DFT results

Calculations on ordered Ni₂Ge₀.₅Si₀.₅ (space group Pmn2₁, No. 31) with PBEsol yield a formation energy of -0.5 eV/atom.
Calculations on LuTiB₄ (space group Immm, No. 71) with MACE-MPA-0 (machine-learned potential) yield a formation energy of -0.8 eV/atom.
With PBE, we obtain for InGa4 (space group P4/nbm) (remark: doubtful: it includes the strain energy of another functional's geometry) a formation energy of 0.1 eV/atom.
Calculations on a sheet of SnBiSbTe₄ (space group R3m, No. 160) (1 layer thick) with rev-vdW-DF2 yield a formation energy of -0.2 eV/atom.
Calculations on LiBGeO₄ (space group I4̄, No. 82) with PBE (remark: doubtful: it includes the strain energy of another functional's geometry) yield a formation energy of -2.0 eV/atom.
Calculations on B₃P₂N (space group Cmc2₁, No. 36) with MACE-MPA-0 (machine-learned potential) yield a formation energy of -0.3 eV/atom.
Calculations on Sn3CSi12 (space group P3m1) with PBE yield a formation energy of 0.2 eV/atom.
With PET-OMAD-S (machine-learned potential), we obtain for InSb₇ (space group Im3̄m, No. 229) a formation energy of 0.1 eV/atom.
With LDA, we obtain for TiCo2Hg (space group Fm-3m) (remark: doubtful: it includes the strain energy of another functional's geometry) a formation energy of -0.1 eV/atom.
Calculations on Nb2WMoS8 (space group Cm) with SevenNet-l3i5 (machine-learned potential) (remark: doubtful: it includes the strain energy of another functional's geometry) yield a formation energy of -0.9 eV/atom.
Calculations on YRe₂GeC (space group Cmcm, No. 63) with PET-MAD-S 1.6 (machine-learned potential) yield a formation energy of -0.4 eV/atom.
With LDA, we obtain for Sc₂AlN₃ (space group P2/m, No. 10) a formation energy of -2.0 eV/atom.
With SevenNet-l3i5 (machine-learned potential), we obtain for MoWMn2Co4P4 (space group Pm) a formation energy of -0.6 eV/atom.
In experiments on LaC2 (I4/mmm), the formation enthalpy is -0.246 eV/atom (298 K). With PET-OMAD-S (machine-learned potential), we obtain for CaC2-type LaC₂ a formation energy of 0.1 eV/atom.
Experiment gives GeBi2Te4 (alloy, R-3m) a formation enthalpy of -114 kJ/mol (quantitative DTA). With MACE-MPA-0 (machine-learned potential), we obtain for GeBi2Te4 (space group R3m) (remark: doubtful: it includes the strain energy of another functional's geometry) a formation energy of -0.2 eV/atom.
Calculations on Ag₂CuSn (space group P2₁/m, No. 11) with PBE (remark: doubtful: it includes the strain energy of another functional's geometry) yield a formation energy of 0.1 eV/atom.
Calculations on ordered AlSb₀.₂₅As₀.₅P₀.₂₅ (space group P4̄2m, No. 111) with PBEsol (remark: doubtful: it includes the strain energy of another functional's geometry) yield a formation energy of -0.4 eV/atom.
Experimentally, SrS (Fm-3m) has a formation enthalpy of -108.1 kcal/mol (NaCl type). With PBE, we obtain for rocksalt SrS (space group Fm3̄m, No. 225) a formation energy of -2.2 eV/atom.
Calculations on TaMo₃N₄ (space group P3̄m1, No. 164) with r2SCAN yield a formation energy of -0.6 eV/atom.
With PBEsol, we obtain for a sheet of Bi₂GaSbS₆ a formation energy of -0.4 eV/atom.
As measured, GeO2 (P42/mnm) has a formation enthalpy of -580 kJ/mol (tetragonal, 298 K). With PBEsol, we obtain for rutile GeO2 (space group P42/mnm) a formation energy of -1.8 eV/atom.
With PBEsol, we obtain for Zr3V (space group Fm-3m) (remark: doubtful: it includes the strain energy of another functional's geometry) a formation energy of 0.2 eV/atom.
Calculations on NiCuAl2 (space group P4/mmm) with PBE (remark: doubtful: it includes the strain energy of another functional's geometry) yield a formation energy of -0.4 eV/atom.
Calculations on PdNiGe₂ (space group Pmn2₁, No. 31) with PBEsol yield a formation energy of -0.4 eV/atom.
With PBEsol, we obtain for MgHgZn4O6 (space group Cm) a formation energy of -1.4 eV/atom.
When ZrO2 (monoclinic, P21/c) is measured, the formation enthalpy is -1100.6 kJ/mol (298 K). Calculations on ZrO2 (space group C2/m) with r2SCAN yield a formation energy of -3.7 eV/atom.
Calculations on Fe₄Cu₂PtNi (space group Amm2, No. 38) with r2SCAN yield a formation energy of 0.0 eV/atom.
Calculations on Re₂C (space group P6₃/mmc, No. 194) with PBEsol (remark: doubtful: it includes the strain energy of another functional's geometry) yield a formation energy of -0.1 eV/atom.
Calculations on ordered Zn₀.₇₅Cd₀.₂₅Te (space group P4̄3m, No. 215) with optB88-vdW (remark: doubtful: it includes the strain energy of another functional's geometry) yield a formation energy of -0.5 eV/atom.
With PBEsol+D3(BJ), we obtain for ordered InP₀.₂As₀.₂Sb₀.₆ (space group R3m, No. 160) (remark: doubtful: it includes the strain energy of another functional's geometry) a formation energy of 0.0 eV/atom.
With PBEsol, we obtain for PtNiGeSi (space group Pmn2₁, No. 31) a formation energy of -0.5 eV/atom.
With rev-vdW-DF2, we obtain for NiTiO2Br2 (space group Pmm2) a formation energy of -1.7 eV/atom.